First-principles data

- La3CoBi intermetallic (No. 140): r²SCAN+rVV10 ρλ product along the least favorable axis 33.6 ×10⁻¹⁶ Ω m²
- ScCuGa2 intermetallic (No. 63): r2SCAN meta-GGA volume-normalized absorption cross section of a small nanosphere in water (400–700 nm) 15 μm²/μm³, volume-normalized absorption cross section of a small nanosphere in water (700–1350 nm) 5.4 μm²/μm³
- CrMn3 (P-4m2): r2SCAN meta-GGA atomic volume 14.7 Å3/atom
- BaSiP2 (No. 15): r²SCAN+rVV10 K0 60 GPa
- Rh3Sn intermetallic (No. 194): r2SCAN meta-GGA Fermi-level DOS projected onto Rh 4d orbitals (per eV per Rh atom) 0.86, Fermi-level DOS projected onto Sn 5s orbitals (per eV per Sn atom) 0.085, Fermi-level DOS projected onto Sn 5p orbitals (per eV per Sn atom) 0.18
- RbTl2CuBr5 (I4cm): r²SCAN+U+rVV10 magnetic moment 0.00 μB/atom
- BaSr2Pt9 intermetallic (No. 166): r2SCAN meta-GGA Pt–Pt nearest-neighbor distance 2.68 Å, nearest-neighbour bond length d(Sr–Pt) 3.16 Å, nearest-neighbour bond length d(Ba–Pt) 3.20 Å
- MgMnO5As (No. 19): r²SCAN+U nearest-neighbour bond length d(As–O) 1.66 Å, nearest-neighbour bond length d(Mn–O) 1.86 Å, nearest-neighbour bond length d(Mg–O) 1.94 Å
- Sc3ZnC (scandium zinc carbide) (No. 74): r2SCAN meta-GGA L* 74, a* value -4, b* (CIELAB color) -3, CIELAB chroma C* 6
- Y2PtZn3 intermetallic (No. 25): r2SCAN meta-GGA modulus of rigidity 35.4 GPa, elastic modulus 93.1 GPa, Poisson ratio 0.32, D_calc 7.88 g/cm³, bulk modulus −V(∂P/∂V) 81.3 GPa, elastic anisotropy (universal index) 0.23
- CaCrO5As (No. 15): HSE06 hybrid DFT highest Cr on-site moment magnitude within atom-centered spheres 2.33 Bohr magnetons
- Ba8In6O17 (barium indium oxide) (No. 12): r2SCAN meta-GGA C44 40.5 GPa, C55 46.2 GPa, C66 37.3 GPa, C15 -14.9 GPa, C25 -9.8 GPa, C35 -14.1 GPa
- Sr3CaTe4 (strontium calcium telluride) (No. 65): r²SCAN+rVV10 K0 38 GPa
- Cs2NaMnC6N6 (No. 14): r2SCAN meta-GGA effective DOS Nv (T = 300 K) 2.7e+20 per cm³, separation of the two highest valence bands in the VBM spin channel 0.00 eV, absolute VBM↑–VBM↓ separation 1.13 eV
- Ta3Nb4W intermetallic (No. 123): r2SCAN meta-GGA K0 201 GPa
- YbCoIn5 (P4/mmm): r2SCAN meta-GGA atomic volume 22.0 Å3/atom [experimental value: volume 22.07 Å³/atom (diffraction)]
- DyPt4In4 (P63/mmc): r2SCAN meta-GGA indium 5p occupation number per atom 2.0, In 5p-band center vs. EF (occupied states) -3.72 eV
- Mn2FeGa (Fm-3m): r2SCAN meta-GGA nearest-neighbour bond length d(Mn–Fe) 2.58 Å, nearest-neighbour bond length d(Mn–Ga) 2.58 Å
- MgNi4Zn (F-43m): r2SCAN meta-GGA L* 84, a* value -2, b* (CIELAB color) 6, CIELAB chroma C* 6
- Ba8RhIn2 intermetallic (No. 12): r2SCAN meta-GGA modulus of rigidity 4.8 GPa, elastic modulus 12.3 GPa, Poisson ratio 0.30, D_calc 4.22 g/cm³, bulk modulus −V(∂P/∂V) 9.5 GPa, elastic anisotropy (universal index) 2.3
- Cu3PO4 (No. 215): r2SCAN meta-GGA Drude plasma frequency 1.04 eV, RMS Fermi velocity 1.96 ×10⁵ m/s, product of resistivity and mean free path 124 ×10⁻¹⁶ Ω m²
- HfZrAl2 (P4/mmm): r2SCAN meta-GGA mean Hf Bader volume 18.3 Å^3, mean Zr Bader volume 17.2 Å^3, mean Al Bader volume 20.1 Å^3
- NaGdCl4 (sodium gadolinium chloride) (No. 2): r²SCAN+rVV10 C11 40.3 GPa, C12 17.7 GPa, C13 18.1 GPa, C22 49.0 GPa, C23 13.0 GPa, C33 50.4 GPa
- AgFr5PoO2 (No. 123): r²SCAN + SOC electronic band gap at the r2SCAN+SOC level 0.89 eV